triclinic In3Ga3N2P2As2 (P1, triclinic) by PET-MAD-S 1.6 (machine-learned potential) -> polycrystalline longitudinal elastic wave velocity v_l 5.081 km/s, transverse acoustic velocity v_T in polycrystalline form 2.828 km/s, θ_D from elastic constants 345.7 K
orthorhombic intermetallic TaWCoRu5 (Immm, orthorhombic) by HSE06 -> polycrystalline longitudinal elastic wave velocity v_l 6.205 km/s, transverse acoustic velocity v_T in polycrystalline form 3.405 km/s, θ_D from elastic constants 472.6 K
cubic intermetallic TaFe2In (Fm-3m, cubic) by MACE-MPA-0 (machine-learned potential) -> polycrystalline longitudinal elastic wave velocity v_l 4.907 km/s, transverse acoustic velocity v_T in polycrystalline form 2.541 km/s, θ_D from elastic constants 345.3 K
Cu3Au-type Pd3Sn by r2SCAN -> polycrystalline longitudinal elastic wave velocity v_l 4.711 km/s, transverse acoustic velocity v_T in polycrystalline form 2.339 km/s, θ_D from elastic constants 309.6 K
Hf2ZrNb6Mo3 (Cmmm) by PBEsol -> polycrystalline longitudinal elastic wave velocity v_l 4.790 km/s, transverse acoustic velocity v_T in polycrystalline form 2.182 km/s, θ_D from elastic constants 280.3 K
orthorhombic intermetallic HfTaNbMo3 (Cmm2, orthorhombic) by PBEsol -> polycrystalline longitudinal elastic wave velocity v_l 4.925 km/s, transverse acoustic velocity v_T in polycrystalline form 2.296 km/s, θ_D from elastic constants 300.8 K
cubic intermetallic HfMnIrRh (F-43m, cubic) by PET-OMat-S (machine-learned potential) -> polycrystalline longitudinal elastic wave velocity v_l 4.278 km/s, transverse acoustic velocity v_T in polycrystalline form 2.011 km/s, θ_D from elastic constants 268.2 K
BeTe (F-43m) by PET-OMAD-S (machine-learned potential) -> polycrystalline longitudinal elastic wave velocity v_l 4.624 km/s, transverse acoustic velocity v_T in polycrystalline form 2.740 km/s, θ_D from elastic constants 321.9 K
B2 PdIn by PET-OMAD-S (machine-learned potential) -> polycrystalline longitudinal elastic wave velocity v_l 4.029 km/s, transverse acoustic velocity v_T in polycrystalline form 1.825 km/s, θ_D from elastic constants 237.6 K
Mg2CdHgSSe3 (Amm2) by PBEsol -> polycrystalline longitudinal elastic wave velocity v_l 3.791 km/s, transverse acoustic velocity v_T in polycrystalline form 1.751 km/s, θ_D from elastic constants 197.4 K
SrCaZnGa (F-43m) by SevenNet-0 (machine-learned potential) -> polycrystalline longitudinal elastic wave velocity v_l 3.557 km/s, transverse acoustic velocity v_T in polycrystalline form 1.851 km/s, θ_D from elastic constants 204.8 K
cubic BNbO4 (F-43m, cubic) by MACE-MPA-0 (machine-learned potential) -> polycrystalline longitudinal elastic wave velocity v_l 8.057 km/s, transverse acoustic velocity v_T in polycrystalline form 3.466 km/s, θ_D from elastic constants 440.1 K
cubic intermetallic IrIn2 (Fm-3m, cubic) by PET-OMAD-S (machine-learned potential) -> polycrystalline longitudinal elastic wave velocity v_l 3.716 km/s, transverse acoustic velocity v_T in polycrystalline form 1.672 km/s, θ_D from elastic constants 202.8 K
monoclinic Sc6AsP2Se3 (C2/m, monoclinic) by PBEsol -> polycrystalline longitudinal elastic wave velocity v_l 6.213 km/s, transverse acoustic velocity v_T in polycrystalline form 3.643 km/s, θ_D from elastic constants 450.1 K
orthorhombic YSc2Rh3Ni3In3 (Imm2, orthorhombic) by PBEsol -> polycrystalline longitudinal elastic wave velocity v_l 4.562 km/s, transverse acoustic velocity v_T in polycrystalline form 1.839 km/s, θ_D from elastic constants 245.6 K
cubic scandium aluminum gallium nitride (Sc6AlGaN2) (Fm-3m, cubic) by PBEsol -> polycrystalline longitudinal elastic wave velocity v_l 7.816 km/s, transverse acoustic velocity v_T in polycrystalline form 4.845 km/s, θ_D from elastic constants 624.6 K
cubic intermetallic RhIrAl2 (Fm-3m, cubic) by PET-OMAD-S (machine-learned potential) -> polycrystalline longitudinal elastic wave velocity v_l 5.651 km/s, transverse acoustic velocity v_T in polycrystalline form 3.102 km/s, θ_D from elastic constants 435.2 K
Na2CdSnSeS3 (P1) by PBEsol -> polycrystalline longitudinal elastic wave velocity v_l 3.238 km/s, transverse acoustic velocity v_T in polycrystalline form 1.466 km/s, θ_D from elastic constants 163.8 K
orthorhombic intermetallic TiTaW4 (Cmmm, orthorhombic) by PBEsol -> polycrystalline longitudinal elastic wave velocity v_l 4.865 km/s, transverse acoustic velocity v_T in polycrystalline form 2.500 km/s, θ_D from elastic constants 331.4 K
orthorhombic intermetallic Co5Pt (Cmmm, orthorhombic) by r2SCAN -> polycrystalline longitudinal elastic wave velocity v_l 5.495 km/s, transverse acoustic velocity v_T in polycrystalline form 3.014 km/s, θ_D from elastic constants 440.1 K
rhombohedral silver indium telluride (AgInTe2) (R3m, rhombohedral) by PBEsol -> polycrystalline longitudinal elastic wave velocity v_l 3.080 km/s, transverse acoustic velocity v_T in polycrystalline form 1.329 km/s, θ_D from elastic constants 139.3 K; vs experimental value: AgInTe2 (I-42d): longitudinal speed of sound = 3.125 km/s (polycrystal, 295 K, ultrasonic pulse-echo), Debye temperature = 156 K (calorimetric, low-temperature heat capacity); AgInTe2 (diamond-like, I-42d): transverse speed of sound = 1.516 km/s (ceramic, ultrasonic resonance interference)
tetragonal intermetallic Ta2Nb4Mo3W3 (I4/mmm, tetragonal) by PBEsol -> polycrystalline longitudinal elastic wave velocity v_l 5.238 km/s, transverse acoustic velocity v_T in polycrystalline form 2.577 km/s, θ_D from elastic constants 339.1 K
Ag4In (C2/m) by PBEsol -> polycrystalline longitudinal elastic wave velocity v_l 3.692 km/s, transverse acoustic velocity v_T in polycrystalline form 1.559 km/s, θ_D from elastic constants 202.1 K
orthorhombic intermetallic MoNbPd4 (Pmmm, orthorhombic) by PBEsol -> polycrystalline longitudinal elastic wave velocity v_l 5.700 km/s, transverse acoustic velocity v_T in polycrystalline form 2.975 km/s, θ_D from elastic constants 402.9 K
pyrite-type RuTe2, at a pressure of 2 GPa by PBEsol -> polycrystalline longitudinal elastic wave velocity v_l 5.302 km/s, transverse acoustic velocity v_T in polycrystalline form 3.071 km/s, θ_D from elastic constants 364.8 K
CdZn2Se2S (Cc) by PBEsol -> polycrystalline longitudinal elastic wave velocity v_l 4.314 km/s, transverse acoustic velocity v_T in polycrystalline form 2.177 km/s, θ_D from elastic constants 255.4 K
tetragonal intermetallic Pt2CuAg5 (I4/mmm, tetragonal) by PBEsol -> polycrystalline longitudinal elastic wave velocity v_l 4.053 km/s, transverse acoustic velocity v_T in polycrystalline form 1.820 km/s, θ_D from elastic constants 245.0 K
cubic cesium potassium phosphide (CsK2P) (Fm-3m, cubic) by PET-MAD-S 1.6 (machine-learned potential) -> polycrystalline longitudinal elastic wave velocity v_l 3.121 km/s, transverse acoustic velocity v_T in polycrystalline form 1.591 km/s, θ_D from elastic constants 164.9 K
Ga4B2N4AsP (Cm) by PET-MAD-S 1.6+D3(BJ) (machine-learned potential) -> polycrystalline longitudinal elastic wave velocity v_l 7.694 km/s, transverse acoustic velocity v_T in polycrystalline form 4.508 km/s, θ_D from elastic constants 655.6 K
HgIn2Te2Se2 (P2) by optB88-vdW -> polycrystalline longitudinal elastic wave velocity v_l 2.811 km/s, transverse acoustic velocity v_T in polycrystalline form 1.482 km/s, θ_D from elastic constants 152.6 K
cubic intermetallic Pt7Pd (Fm-3m, cubic) by EAM (force field) -> polycrystalline longitudinal elastic wave velocity v_l 4.255 km/s, transverse acoustic velocity v_T in polycrystalline form 1.763 km/s, θ_D from elastic constants 240.9 K
orthorhombic niobium tungsten molybdenum carbide (NbWMoC3) (Amm2, orthorhombic) by PBEsol -> polycrystalline longitudinal elastic wave velocity v_l 7.653 km/s, transverse acoustic velocity v_T in polycrystalline form 4.394 km/s, θ_D from elastic constants 662.0 K